- Ba₂Cu₂HfSe₅ [C2/m, No. 12]: r2SCAN+rVV10 (remark: without LO-TO splitting) maximum zone-center phonon frequency (no LO-TO splitting) 216 cm-1
- Ag₃SbS₄ [Pmn2₁, No. 31]: r²SCAN (remark: without LO-TO splitting) maximum zone-center phonon frequency (no LO-TO splitting) 353 cm-1
- C10H8ClCuN2S [P-1]: r2SCAN+rVV10 (remark: without LO-TO splitting) maximum zone-center phonon frequency (no LO-TO splitting) 3226 cm-1
- BiSbS₃ [Pnma, No. 62]: r2SCAN+rVV10 (remark: without LO-TO splitting) maximum zone-center phonon frequency (no LO-TO splitting) 327 cm-1
- Y(CN₂)F [Cmcm, No. 63]: r²SCAN (remark: without LO-TO splitting) maximum zone-center phonon frequency (no LO-TO splitting) 2100 cm-1
- Cs₂VF₆ [Cmcm, No. 63]: r2SCAN+U (remark: without LO-TO splitting) maximum zone-center phonon frequency (no LO-TO splitting) 643 cm-1
- CsAg(NO₃)₂ [C2/m, No. 12]: r²SCAN (remark: without LO-TO splitting) maximum zone-center phonon frequency (no LO-TO splitting) 1491 cm-1
- AgTiVO₅ [C2/c, No. 15]: r²SCAN (remark: has imaginary modes; without LO-TO splitting) maximum zone-center phonon frequency (no LO-TO splitting) 914 cm-1
- BaLaMgSbO₆ [F-43m, No. 216]: r²SCAN (remark: has imaginary modes; without LO-TO splitting) maximum zone-center phonon frequency (no LO-TO splitting) 763 cm-1
- YAgSn₂Se₄ [P2/m, No. 10]: r2SCAN+rVV10 (remark: has imaginary modes; without LO-TO splitting) maximum zone-center phonon frequency (no LO-TO splitting) 180 cm-1
- ZnTeO₄ [P2/c, No. 13]: r²SCAN (remark: without LO-TO splitting) maximum zone-center phonon frequency (no LO-TO splitting) 787 cm-1
- BiAuO₂ [P2₁/m, No. 11]: r²SCAN (remark: without LO-TO splitting) maximum zone-center phonon frequency (no LO-TO splitting) 611 cm-1
- Pt₂NiGe [Fmmm, No. 69]: r²SCAN (remark: without LO-TO splitting) maximum zone-center phonon frequency (no LO-TO splitting) 246 cm-1
- Y₃O₃Se [R-3, No. 148]: r²SCAN (remark: without LO-TO splitting) maximum zone-center phonon frequency (no LO-TO splitting) 500 cm-1
- Bi₃O₄Cl [C2/c, No. 15]: r²SCAN (remark: without LO-TO splitting) maximum zone-center phonon frequency (no LO-TO splitting) 653 cm-1
- Y₃MnO₆ [Cmc2₁, No. 36]: r2SCAN+U (remark: without LO-TO splitting) maximum zone-center phonon frequency (no LO-TO splitting) 636 cm-1
- iron germanide [C2/m, No. 12]: r²SCAN (remark: without LO-TO splitting) maximum zone-center phonon frequency (no LO-TO splitting) 301 cm-1; vs expt.: FeGe (cubic B20, P213): highest zone-centre phonon = 290 cm⁻¹ (single crystal, far-infrared reflectivity)
- cubic elpasolite Cs₂KYF₆: r²SCAN (remark: has imaginary modes; without LO-TO splitting) maximum zone-center phonon frequency (no LO-TO splitting) 488 cm-1
- MgIn2TiO6 [R3]: r²SCAN (remark: without LO-TO splitting) maximum zone-center phonon frequency (no LO-TO splitting) 676 cm-1
- AlSiAsSe [P3m1, No. 156]: r2SCAN+rVV10 (remark: without LO-TO splitting) maximum zone-center phonon frequency (no LO-TO splitting) 500 cm-1
- V₂MoSe₄S₂ [P3m1, No. 156]: r2SCAN+rVV10 (remark: has imaginary modes; without LO-TO splitting) maximum zone-center phonon frequency (no LO-TO splitting) 454 cm-1
- SmMg₂H₇ [P4₁2₁2, No. 92]: r²SCAN (remark: without LO-TO splitting) maximum zone-center phonon frequency (no LO-TO splitting) 1369 cm-1
- PdS2 [C2/m]: r2SCAN+rVV10 (remark: without LO-TO splitting) maximum zone-center phonon frequency (no LO-TO splitting) 447 cm-1; vs expt.: PdS2 (Pbca): highest zone-centre phonon = 482 cm⁻¹ (film, 10 nm, polarized Raman)
- Ba₁₀Bi₄O₃ [I4/mmm, No. 139]: r2SCAN+rVV10 (remark: without LO-TO splitting) maximum zone-center phonon frequency (no LO-TO splitting) 253 cm-1